Simulation summary

crystal & symmetry & system & experiment & theory & result \\
\hline
CuPtCo3 & R3m & - & - & r2SCAN & volume 12.2 Å³/atom \\
Al5Rh4Nb & P4/mmm & - & - & PBEsol & density of states within about 0.2 eV of the Fermi level 0.319 states/eV per atom \\
C2H4N2Se2 & P21/c & at 2 GPa & - & DD-r2SCANH & calculated band gap 3.27 eV \\
Al6CuRu2 & C2/m & ε_[100] = +2.4%, uniaxial & - & PBEsol & volume 14.0 Å³/atom \\
WMnPbO6 & P312 & magnetic moments in a 90° spiral & - & HSE06 & calculated band gap 2.05 eV \\
CuSrSeF & P4/nmm & -0.75% (001) biaxial strain & - & PBEsol & median energy of the optical transitions 5.155 eV; energy relative to the unstrained cell 0.795 meV/atom; mean in-plane stress, positive in tension -0.804 GPa \\
MoV2Se6 & P-6m2 & - & - & r2SCAN+rVV10 & volume 21.3 Å³/atom \\
Sc2In2Al3N7 & Cm & -2.4% uniaxial strain along [010], other dimensions held & - & r2SCAN & hole mass (harmonic mean over directions) 1.122 m_e; energy relative to the unstrained cell 7.351 meV/atom; uniaxial stress, positive in tension -9.271 GPa \\
FePtF6 & R-3 & - & - & HSE06 & net moment 0.50 μB/atom \\
Rh4CuAl3 & Pmmm & at 1.5 GPa & - & PBEsol & volume 12.9 Å³/atom \\
C10H12P2O8S2 & P-1 & - & - & rVV10 & calculated smallest direct gap 2.966 eV \\
CuAgBaSb2 & P4/nmm & - & - & r2SCAN & lattice constant a 4.772 Å; lattice constant c 11.08 Å; density 7.272 g/cm³; mean distance to the nearest neighbour 2.883 Å \\
Cr2LuYO8 & I-4m2 & FM ordering & - & SCAN & density of states within about 0.4 eV of the Fermi level 0.342 states/eV per atom; spin polarisation near the Fermi level 99.97 %; largest spin moment on one atom 1.028 μB \\
ZnCu2Hf & P4/mmm & - & - & PBEsol & lowest optical phonon at the zone centre (negative if imaginary) 116.5 cm⁻¹ \\
HgCr2O4 (mercury chromite) & I41/amd & -2% (100) biaxial strain & HgCr2O4 (Fd-3m): ordered moment 1.74 μB (for Cr, assuming a single magnetic phase, at a low temperature, by neutron diffraction, on a polycrystal) & HISS & calculated smallest direct gap 3.928 eV; largest spin moment on one atom 2.485 μB \\
Pt4CoGe3 & I4/mmm & - & - & HSE06 & calculated band gap 0.00 eV \\